{"formula": "MoReCo2P2", "sg": "Pmn2_1", "xc": "rSCAN", "computed band gap [eV]": 0.00}
{"formula": "PtNiSi2", "sg": "Pmc21", "case": "on the lattice of PtPdSi2", "xc": "GGA-PBE", "computed band gap [eV]": 0.00}
{"formula": "Sr2ZrRuO6", "sg": "I4/m", "case": "-2.4% biaxial strain in the (100) plane", "xc": "MS2", "computed band gap [eV]": 0.00}
{"formula": "ordered PbS0.5Se0.5", "sg": "P4/mmm", "xc": "LAK", "computed band gap [eV]": 1.07, "experiment": "PbS0.5Se0.5 (alloy, Fm-3m): band gap = 0.33 eV (300 K)"}
{"formula": "SnGe2SiO8", "sg": "Pmmm", "case": "+1.5% biaxial strain in the (001) plane, other dimensions held", "xc": "PBE+D3(BJ)", "computed band gap [eV]": 0.95}
{"formula": "ordered NaMnP0.5As0.5", "sg": "P4mm", "xc": "GGA-PBE", "computed band gap [eV]": 0.26}
{"formula": "CaMn2SbBi", "sg": "P3m1", "case": "-1.6% uniaxial strain along [11-20]", "xc": "DFT-LDA", "computed band gap [eV]": 0.00}
{"formula": "CaZrPd2Pb", "sg": "Cmmm", "case": "at 2 GPa", "xc": "PW91", "computed band gap [eV]": 0.00}
{"formula": "cubic PbTiO3", "sg": "Pm-3m", "xc": "GW (G₀W₀@LDA)", "computed band gap [eV]": 2.80}
{"formula": "HfSn3S7Se", "case": "ultrathin sheet", "xc": "HSE03", "computed band gap [eV]": 1.28}
{"formula": "HfTi2RuO8", "sg": "Pm", "xc": "HSE", "computed band gap [eV]": 1.72}
{"formula": "copper(I) gallium oxide (CuGaO2)", "sg": "P3m1", "case": "+1% biaxial strain in the (0001) plane", "xc": "DFT-LDA", "computed band gap [eV]": 0.00, "experiment": "unstrained CuGaO2 (delafossite): optical gap = 3.6 eV (direct absorption edge)"}
{"formula": "LiPdGaF6", "sg": "P-31c", "case": "+2% biaxial strain in the (0001) plane", "xc": "SCAN", "computed band gap [eV]": 0.00}
{"formula": "Al4TeSe2S", "sg": "P3m1", "case": "+2.25% shear strain between [1-100] and [11-20]", "xc": "HSE", "computed band gap [eV]": 1.00}
{"formula": "AgGaSeTe", "sg": "P4mm", "case": "on the lattice of InGaSeTe", "xc": "optB88-vdW", "computed band gap [eV]": 0.00}
{"formula": "GeC5", "sg": "P3m1", "case": "+2.4% biaxial strain in the (0001) plane", "xc": "GW (G₀W₀@PBE)", "computed band gap [eV]": 2.18}
{"formula": "TiWGe", "sg": "P-62m", "xc": "MS2", "computed band gap [eV]": 0.00}
{"formula": "indium pyrosilicate (In2Si2O7)", "sg": "C2/m", "case": "+2.4% uniaxial strain along [100]", "xc": "HSE06@PBE", "computed band gap [eV]": 4.59}
{"formula": "ordered Sn0.5Ge0.5C3", "sg": "P-42m", "xc": "HSE", "computed band gap [eV]": 1.63}
{"formula": "Au4Al5Ga3", "sg": "P-42m", "case": "P-42m order with 42% unlike pairs", "xc": "GGA-PBE", "computed band gap [eV]": 0.00}
{"formula": "ordered Mg0.25Zn0.75S", "sg": "P3m1", "case": "+1.5% biaxial strain in the (0001) plane", "xc": "r²SCAN+D3(BJ)", "computed band gap [eV]": 2.85, "experiment": "Mg0.25Zn0.75S (alloy, P63mc): band gap = 3.95 eV (film, 300 K, optical transmission)"}
{"formula": "Sn2GeTe3", "sg": "P-3m1", "case": "+1.6% biaxial strain in the (10-10) plane", "xc": "B3LYP", "computed band gap [eV]": 0.00}
{"formula": "NiCu2", "sg": "Fm-3m", "xc": "GGA-PBEsol", "computed band gap [eV]": 0.00}
{"formula": "CaGa5", "sg": "F-43m", "xc": "PBE+D4", "computed band gap [eV]": 0.00}